First-principles data

1. Co1 Fe2 Ni3 Pd2 (space group C2/m, no. 12): SevenNet-0 (machine-learned potential) (remark: without LO-TO splitting) highest zone-center phonon 259 cm⁻¹
2. HfZr3O8 (space group Immm): BLYP (remark: doubtful: it includes the strain energy of another functional's geometry) formation energy -3.64 eV per atom
3. löllingite (FeAs2): PET-OMAD-S+D3(BJ) (machine-learned potential) shear modulus (Hill average) 87.10 GPa, Young's modulus (Hill average) 220.2 GPa
4. B3 In4 P7 (space group Cm, no. 8): PET-OMat-S+D3(BJ) (machine-learned potential) bulk modulus 91 GPa
5. Ba2 O6 Pb1 Ru1 (space group P4/mmm, no. 123), +1.2% uniaxial deformation along [100]: PBE (remark: doubtful) density of states within about 0.2 eV of the Fermi level 0.174 states/eV per atom, spin polarisation near the Fermi level -27.67 %
6. Co2 Ni1 Si6 (space group I4/mmm, no. 139): optB88-vdW volume 13.3 Å³ per atom
7. C1 Ge1 Ta2 (space group P-4m2, no. 115): PBE density of states within about 0.2 eV of the Fermi level 0.641 states/eV per atom, mean Fermi velocity 3.103 10⁵ m/s
8. Cs2BaZrS4 (space group P-3m1), at 0.5 GPa: PBE change in volume -1.969 %
9. As2 Cl2 Na3 Sb1 (space group Fmm2, no. 42): r²SCAN density of states within about 0.2 eV of the Fermi level 0.322 states/eV per atom
10. BaSrTi2O6 (space group Fm-3m): PBE computed smallest direct gap 1.776 eV; vs lab value: BaSrTi2O6 (alloy, Pm-3m): smallest direct gap 3.96 eV (film, optical transmittance)
11. NiAs-type MoN (space group P63/mmc), -0.8% biaxial strain in the (10-10) plane: PBEsol volume 9.7 Å³ per atom; vs lab value: unstrained MoN (P63mc): volume 10.01 Å³/atom (diffraction)
12. GeSi3O8 (space group P3): LDA (remark: doubtful: it includes the strain energy of another functional's geometry) formation energy -2.70 eV per atom
13. wurtzite SnC: PET-OMat-S (machine-learned potential) volume 16.4 Å³ per atom
14. As1 In3 N1 P1 (space group Cm, no. 8): PBEsol (remark: doubtful: the result may have an error that comes from the set-up or the analysis) mean distance from the In site to its first shell of neighbours 2.391 Å
15. Ga1 S1 Se1 Tl1, freestanding sheet: CHGNet 0.3.0 (machine-learned potential) lowest optical phonon at the zone centre (negative if imaginary) 26.07 cm⁻¹
16. Mn4 O3 S3 (space group R32, no. 155), (0001) biaxial strain, ε = -1.5%: MACE-MPA-0 (machine-learned potential) energy relative to the unstrained cell 3.116 meV/atom, mean in-plane stress, positive in tension -2.253 GPa
17. Mo3 S8 W1 (space group Pmm2, no. 25), (010) biaxial strain, ε = +1%: PBE+D3(BJ) longest distance from W to its first shell of neighbours 2.411 Å, strain normal to the (010) plane -0.337 %
18. Al1 C1 Si1 Ta1 (space group R3m, no. 160): PBEsol formation energy -0.24 eV per atom
19. Al1 Cu6 Ge1 (space group Pmm2, no. 25): SCAN (remark: doubtful: it includes the strain energy of another functional's geometry) formation energy -0.14 eV per atom
20. Cd1 Hg1 S1 Se1 (space group R3m, no. 160), (0001) biaxial strain, ε = -3%: PBEsol strain normal to the (0001) plane 2.807 %
21. Cd1 I2, freestanding sheet, biaxially strained in plane by +1.5%: PBEsol electron affinity 3.90 eV
22. lithium niobate-type ZnGeO3: LDA hole mass (harmonic mean over directions) 2.537 m_e
23. Ga1 N1 (space group P-6m2, no. 187): PBEsol density 6.980 g/cm³, mean distance to the nearest neighbour 2.157 Å, lattice constant a 2.942 Å, lattice constant c 2.658 Å, shortest distance from Ga to another atom 2.157 Å; vs lab value: Ga1 N1 (zincblende, wurtzite): density 6.1 g/cm³ (300 K)
24. Mo1 Re1 S4 (space group Pmma, no. 51), at p = 2 GPa: HSE06 computed band gap 0.00 eV